Calculated properties

Q: What does bond-order (force field) give for zinc telluride (+1.2% uniaxial strain along [001])?
A: The strain energy per atom is 0.513 meV/atom and the longitudinal stress in uniaxial tension (+) or compression (−) is 0.505 GPa.

Q: What does DFT-PBEsol give for tetragonal MnRe3Ga4Si4 in I4mm?
A: The lowest optical-branch frequency at the BZ center (negative for an imaginary mode) is 106.2 cm^-1.

In experiments on unstrained Cu2ZnSiS4 (wurtz-stannite, Pmn21), the smallest direct gap is 3.32 eV (300 K).
Task: estimate the DFT-r2SCAN result for monoclinic CZSiS in Pc (+1.2% biaxial strain in the (100) plane).
Answer: calculated minimum vertical band gap 2.074 eV

Q: What does MACE-MPA-0 (machine-learned potential) give for orthorhombic GeGa2O4 in Ama2 (+2% biaxial strain in the (010) plane)?
A: The strain energy per atom is 4.442 meV/atom and the half-trace of the in-plane stress tensor (compression negative) is 2.286 GPa.

Measurements on unstrained In2Si2O7 (C2/m) find a volume of 11.89 Å³/atom (300 K, diffraction).
Task: estimate the optB86b-vdW result for thortveitite-type indium pyrosilicate (+2% uniaxial strain along [001]).
Answer: average volume per atom 12.3 Å3/atom

Q: What does DFT-HSE06 give for tetragonal MgZr2Sn in I4/mmm?
A: The calculated band-gap energy is 0.00 eV.

Task: estimate the PET-OMat-S (machine-learned potential) result for tetragonal Li7O2I3 in I4/mmm (remark: without LO-TO splitting).
Answer: highest-frequency Γ mode without LO–TO splitting 588 cm^-1

Q: What does CHGNet 0.3.0 (machine-learned potential) give for orthorhombic MgTa2O5 in Cmcm (remark: doubtful: it relaxed to a cell whose proportions differ from the given one's by over 8%)?
A: The bulk elastic modulus is 84 GPa.

Task: estimate the DFT-r2SCAN result for hexagonal ScZrSnN in P-6m2.
Answer: D_calc 6.551 g cm⁻³, average nearest-neighbour interatomic distance 2.451 Å, lattice parameter a 3.287 Å, length of lattice vector c 14.57 Å and Zr-site bond length averaged over the 3 nearest neighbours 2.317 Å

Q: What does DFT-PBEsol give for orthorhombic InGa3N4 in Amm2?
A: The average volume per atom is 12.4 Å3/atom.

Q: What does DFT-r2SCAN give for Zn2Ag2Al in I4/mmm?
A: The ρ × λ parallel to the c axis is 11.15 10⁻¹⁶ Ω m².

Q: What does DFT-PBEsol give for orthorhombic Nb6MoW3 in Amm2?
A: The bulk elastic modulus is 229 GPa.

Q: What does DFT-PBEsol give for tetragonal BaNiSn3 in I4mm (+2% biaxial strain in the (001) plane, other dimensions held)?
A: The mean density of states in a window of roughly ±0.2 eV centred on E_F is 0.398 states/eV per atom, the strain energy per atom is 9.286 meV/atom and the half-trace of the in-plane stress tensor (compression negative) is 2.761 GPa.

Q: What does EV93 give for orthorhombic Ca2MgSe3 in Immm?
A: The average electronic part of the relative permittivity is 5.596 and the long-wavelength index of refraction (isotropic average) is 2.366.

Task: estimate the rVV10 result for monoclinic Zr3Se2SH3Cl3 in Cm (remark: doubtful).
Answer: m_h* (harmonic average over directions) 0.772 m₀

Task: estimate the DFT-r2SCAN result for BaAgCu in P-6m2.
Answer: average volume per atom 27.2 Å3/atom

Task: estimate the DFT-PBEsol result for tetragonal GaAl4P5 in I-4 (+1.6% biaxial strain in the (001) plane, other dimensions held).
Answer: strain energy per atom 5.988 meV/atom and half-trace of the in-plane stress tensor (compression negative) 2.910 GPa

Task: estimate the DFT-HSE06 result for tetragonal PdPtAgAl in I4/mmm (remark: without LO-TO splitting).
Answer: highest-frequency Γ mode without LO–TO splitting 346 cm^-1

Task: estimate the rVV10 result for orthorhombic Zn4Se3Te in Pmm2.
Answer: average volume per atom 24.4 Å3/atom

Q: What does DFT-PBEsol give for rhombohedral Cs4ZnSb2 in R-3m?
A: The formation energy is -0.44 eV atom⁻¹.

Q: What does DFT-PBEsol give for rhombohedral CsNCO in R3m?
A: The average volume per atom is 26.4 Å3/atom.

Task: estimate the PET-OMAD-S (machine-learned potential) result for Ca2Ru in Fm-3m (remark: without LO-TO splitting).
Answer: highest-frequency Γ mode without LO–TO splitting 188 cm^-1

Task: estimate the GFN1-xTB (tight binding) result for tetragonal SnSi2 in I4_1/amd (+1.6% biaxial strain in the (110) plane).
Answer: average volume per atom 25.3 Å3/atom

Task: estimate the DFT-PBEsol result for Cu2SbTe in P-6m2.
Answer: formation energy 0.01 eV atom⁻¹